Calculated properties

Calculations on Hg2MgMn2Te5 (Imm2) with DFT (r2SCAN) yield a volume of 34 Å3/atom. Calculations on Ba2NbO6Tl (R-3) (uniaxial [0001] strain of +1.6%) with DFT-PBEsol yield a volume of 15 Å3/atom. Calculations on AsS2SnY4 (P2/m) with DFT (r2SCAN) yield a volume of 24 Å3/atom. Calculations on ZnGd3O (R-3m) with DFT (r2SCAN) yield a volume of 22 Å3/atom. Calculations on Mn4P3 (C2/m) (at p = 3 GPa) with DFT-PBEsol yield a volume of 11 Å3/atom. Calculations on Ga3Al2N3P2 (Cm) with DFT (r2SCAN) yield a volume of 14 Å3/atom. Calculations on NiSc3Zn2 (P-3m1) with PET-MAD-S 1.6 (machine-learned potential) yield a volume of 17 Å3/atom. With r²SCAN+rVV10, we obtain for Br2CSe4 (Pna21) (at p = 1.5 GPa) a volume of 25 Å3/atom. Measurements on Br2CSe4 (Pna21) at ambient pressure find a volume of 26.82 Å³/atom (diffraction). Calculations on YPtPO (P4/nmm) with DFT (r2SCAN) yield a volume of 16 Å3/atom. Calculations on Cu7Pd3 (C2/m) (uniaxial [001] strain of +2.4%) with hybrid DFT (HSE06) yield a volume of 13 Å3/atom. Calculations on SrV10O15 (Cmce) (+3% uniaxial strain along [010]) with DFT (r2SCAN) yield a volume of 11 Å3/atom. When unstrained SrV10O15 (Cmce) is measured, the volume is 10.29 Å³/atom (diffraction). Calculations on CrSI (Pmmn) with r²SCAN+rVV10 yield a volume of 26 Å3/atom. With DFT (r2SCAN), we obtain for As3GaIn3P (Cm) a volume of 26 Å3/atom. With PET-OMAD-S (machine-learned potential), we obtain for Cu2SSc2Se2Te (P1) a volume of 20 Å3/atom. With EAM (force field), we obtain for CoNiPt4 (P4/nmm) a volume of 14 Å3/atom. Calculations on Cr2HfN5Ti2 (R3m) (+1.6% biaxial strain parallel to (0001)) with HSE12 yield a volume of 10 Å3/atom.